First-principles data

| Crystal | Space group | System | expt. | Theory | Remark | Result |
|---|---|---|---|---|---|---|
| Pd2Au2Ag3 | C2/m | (110) surface, 3.7 Å film | - | optB88-vdW | doubtful | density of states N(E) averaged over approximately EF ± 0.2 eV 0.524 states/eV per atom |
| CrFeCoGa | F-43m | - | saturation moment per atom 0.5175 μB (cubic quaternary Heusler, LiMgPdSn type, 8 K, magnetisation isotherm) | vdW-DF | - | total magnetic moment per atom 0.50 μB per atom |
| BaCaZn | P4/mmm | (110) surface plane, 10.9 Å thin film | - | DFT (PBEsol) | - | density of states N(E) averaged over approximately EF ± 0.2 eV 1.103 states/eV per atom |
| AuAg14Bi | Amm2 | neutral O_i defect, pure-element reservoirs, 32-atom supercell | - | SCAN+rVV10 | doubtful: it includes the strain energy of another functional's geometry | ΔEf -0.24 eV |
| Li3BaTa4O12 | Im-3 | - | - | MS1 | doubtful: the average over energy may be far from the value at the Fermi level itself, and can even change the other way | density of states N(E) averaged over approximately EF ± 0.4 eV 0.137 states/eV per atom |
| MoNi5 | Cmmm | - | - | DFT (PBEsol) | - | density of states N(E) averaged over approximately EF ± 0.4 eV 1.068 states/eV per atom |
| Nb3Co | Pm-3n | - | - | r²SCAN+SOC | - | density of states N(E) averaged over approximately EF ± 0.4 eV 0.933 states/eV per atom |
| Pd5Au2Cu | Pbam | Li_Pd defect (site 3 of 3), site fraction 1/20 | - | r²SCAN+rVV10 | - | substitution energy E_sub -0.95 eV |
| PtAgCu6 | P4/mmm | neutral v_Cu defect (next to 4 Ag and 8 Cu), 32-site supercell | - | r²SCAN+SOC | - | density of states N(E) averaged over approximately EF ± 0.4 eV 0.293 states/eV per atom |
| La2Cu3Ga6 | P-62m | - | - | HISS | - | density of states N(E) averaged over approximately EF ± 0.4 eV 0.418 states/eV per atom |
| Pt2NiAl4 | R-3m | (10-10) surface plane, 4.8 Å thin film | - | DFT (r2SCAN) | - | work function Φ 4.47 eV |
| zinc blende GaN | - | - | - | DFT (PBEsol) | - | median energy of optical transitions 7.371 eV |
| Ti5Ru | P4/mmm | (110) surface, 8.5 Å film | - | SevenNet-0 (machine-learned potential) | - | surface energy per unit area 1.59 J/m2 |
| Fe3Si | Fm-3m | Au substituting for Fe (next to 8 Fe), 1 in 24 | - | DFT (PBEsol) | - | density of states N(E) averaged over approximately EF ± 0.4 eV 0.879 states/eV per atom; spin polarization near the Fermi level 11.52 %; total spin moment ms of the cell 36.79 μ_B; largest on-site spin moment 2.527 μ_B |
| La2Pt6Zn | P-3m1 | - | - | vdW-DF-cx | - | density of states N(E) averaged over approximately EF ± 0.2 eV 0.350 states/eV per atom |
| CrB-type YSi | - | Ge_Si defect, site fraction 1/16 | - | SevenNet-l3i5 (machine-learned potential) | - | substitution energy E_sub -0.07 eV |
| Ta2RuN3 | P-62m | - | - | DFT (r2SCAN) | - | cell length a 5.149 angstrom; c-axis lattice parameter 2.881 angstrom; mass density 12.67 g/cm³; mean NN distance 2.067 angstrom; separation of the closest pair of atoms 2.030 angstrom |
| Co2GaGe | Fm-3m | neutral v_Ge defect, 32-site supercell | - | DFT (r2SCAN) | - | density of states N(E) averaged over approximately EF ± 0.4 eV 0.439 states/eV per atom; spin polarization near the Fermi level 14.15 %; largest on-site spin moment 0.760 μ_B |
| D022 TiAl3 | I4/mmm | - | - | MS1 | - | density of states N(E) averaged over approximately EF ± 0.4 eV 0.432 states/eV per atom |
| LaPtAuGa2 | P4/nmm | (110) surface plane, 6.6 Å thin film | - | OFR2 | doubtful: it includes the strain energy of another functional's geometry | surface energy per unit area 1.23 J/m2 |
| ordered GaTe0.375Se0.375S0.25 | Cm | Sn_Ga defect (site 4 of 8), site fraction 1/16 | - | HSE06+D3(BJ) | doubtful: it includes the strain energy of another functional's geometry | substitution energy E_sub 1.60 eV |
| Pb4SnSe5 | C2/m | (100) surface plane, 6.2 Å thin film | - | MACE-MPA-0 (machine-learned potential) | - | surface energy per unit area 0.32 J/m2 |
| Sr3ZnIn | Cmcm | (001) surface plane, 8.5 Å thin film | - | DFT (r2SCAN) | - | density of states N(E) averaged over approximately EF ± 0.2 eV 0.762 states/eV per atom |
| In2Al2PSb3 | Cm | - | - | BEEF-vdW | doubtful: the gap is so narrow that the bands may be inverted | harmonic mean of the directional hole effective masses 0.110 m0 |
| NaIrS2 | P-3m1 | neutral v_Na defect, pure-element reservoirs, 36-atom supercell | - | DFT (r2SCAN) | - | ΔEf 2.17 eV |
| Sc2Ni2O7 | Fd-3m | Pt_Ni defect, site fraction 1/8 | - | DFT (r2SCAN) | - | substitution energy E_sub 0.84 eV |
| AgBC4N4 | P-43m | Au substituting for Ag, 1 in 4 | - | hybrid DFT (HSE06) | doubtful: it includes the strain energy of another functional's geometry | substitution energy E_sub 1.00 eV |
| La5Sb3Br | P63/mcm | neutral Br_Sb defect, pure-element reservoirs, 36-atom supercell | - | hybrid DFT (HSE06) | doubtful: it includes the strain energy of another functional's geometry | ΔEf 0.84 eV |
| ordered Ta0.5Nb0.5MoC | P3m1 | neutral v_C defect (next to 3 Mo and 3 Nb), pure-element reservoirs, 24-atom supercell | - | r²SCAN+SOC | - | ΔEf 2.49 eV |
| Mg2Zn2STe3 | Pm | neutral Zn vacancy (site 2 of 2), 32-atom cell | - | DFT (r2SCAN) | - | mean outward displacement of first-shell atoms from the defect site -0.055 angstrom; maximum change in position of a host atom 0.351 angstrom |
| Zr6AuAg | I4/mmm | neutral v_Zr defect (next to 12 Zr), pure-element reservoirs, 32-atom supercell | - | DFT (PBEsol) | - | ΔEf 3.12 eV |
| Ca3Mn2O7 | Cmc21 | Cr_Mn defect, site fraction 1/8 | - | DFT (r2SCAN) | not the ground state | total spin moment ms of the cell 23 μ_B; largest on-site spin moment 2.595 μ_B |